Computed values

| Crystal | Symmetry | System | observed | Functional | Result |
|---|---|---|---|---|---|
| Ti3W4 | Fmmm | -0.8% uniaxial strain along [001] | - | DFT-PBE | average DOS within approximately ±0.2 eV of the Fermi level 1.209 states/eV per atom; energy relative to the unstrained structure 0.666 meV per atom; axial stress under uniaxial loading (tensile positive) -1.489 GPa |
| RuNbO4 | Cmmm | - | - | LDA (VWN) | average DOS within approximately ±0.2 eV of the Fermi level 0.664 states/eV per atom; spin polarization around the Fermi energy -36.22 %; maximum site-projected spin moment 0.526 Bohr magnetons |
| Sr2CuCl4I2 | No. 139 | at 1.5 gigapascals | - | DFT (LDA) | average DOS within approximately ±0.2 eV of the Fermi level 0.350 states/eV per atom |
| TaVCo6 intermetallic | No. 187 | - | - | AM05 | average DOS within approximately ±0.2 eV of the Fermi level 0.961 states/eV per atom |
| Co3NiCu intermetallic | No. 160 | -1.6% strain applied along the [0001] axis | - | DFT-PBEsol | average DOS within approximately ±0.2 eV of the Fermi level 0.902 states/eV per atom; spin polarization around the Fermi energy -65.60 %; maximum site-projected spin moment 1.697 Bohr magnetons; energy relative to the unstrained structure 3.622 meV per atom |
| gold manganese antimonide AuMnSb | No. 129 | - | AuMnSb (F-43m): ordered moment = 4.2 μB (for Mn) | vdW-DF2 | average DOS within approximately ±0.2 eV of the Fermi level 0.490 states/eV per atom; spin polarization around the Fermi energy -9.83 %; maximum site-projected spin moment 3.596 Bohr magnetons |
| rhombohedral LaFeO3 | - | FM | LaFeO3 (orthorhombic perovskite, Pnma): ordered moment = 4.4 μB (for Fe, neutron diffraction) | WC | average DOS within approximately ±0.2 eV of the Fermi level 0.528 states/eV per atom; spin polarization around the Fermi energy -44.06 %; maximum site-projected spin moment 3.094 Bohr magnetons |
| Zr2CuAuIn intermetallic | No. 65 | - | - | DFT-r2SCAN | average DOS within approximately ±0.2 eV of the Fermi level 0.570 states/eV per atom |
| tin cadmium selenide SnCd2Se3 | No. 139 | under biaxial strain of +2.4% in the (100) plane | - | PW91 | average DOS within approximately ±0.2 eV of the Fermi level 0.171 states/eV per atom |
| strontium ruthenium oxide SrRuO3 | No. 140 | (001) biaxial strain, ε∥ = +2.25%, ε⊥ = 0 | unstrained SrRuO3 (Pnma): ordered moment = 1.4 μB (for Ru, neutron powder diffraction) | DFT-PBEsol | average DOS within approximately ±0.2 eV of the Fermi level 0.578 states/eV per atom; spin polarization around the Fermi energy -21.27 %; maximum site-projected spin moment 1.133 Bohr magnetons; energy relative to the unstrained structure 14.05 meV per atom; mean in-plane normal stress in the tension-positive convention 8.288 GPa |
| zirconium titanium nitride ZrTi2N3 | No. 164 | - | - | DFT-PBE | average DOS within approximately ±0.2 eV of the Fermi level 0.362 states/eV per atom |
| AgGaOS | No. 156 | at 7.5 gigapascals | - | DFT-PBEsol | average DOS within approximately ±0.2 eV of the Fermi level 0.335 states/eV per atom |